DFT results

Y4Si3GeO14 (P21) / DFT (r2SCAN) / bulk modulus B0: 155 GPa
tetragonal LaRh4Sn6 (I-42m) / PET-OMat-S (machine-learned potential) / bulk modulus B0: 105 GPa
orthorhombic Pd2Ge3 (Pnma) / DFT-PBEsol / bulk modulus B0: 119 GPa
monoclinic Hf7NbIn4 (Cm) / MACE-MPA-0 (machine-learned potential) / bulk modulus B0: 112 GPa
Co3PtNi2 (I41/amd) / DFT-PBEsol / bulk modulus B0: 240 GPa
monoclinic Li2CaBr4 (C2/m) / PET-MAD-S 1.6+D3(BJ) (machine-learned potential) / bulk modulus B0: 15 GPa
orthorhombic HfTi2VO8 (Immm) / DFT-PBEsol / bulk modulus B0: 228 GPa
NaOsO3 (Pnma) / MACE-MPA-0 (machine-learned potential) / bulk modulus B0: 146 GPa; vs experimental value: bulk modulus = 152 GPa (orthorhombic perovskite, synchrotron XRD compression to 41 GPa)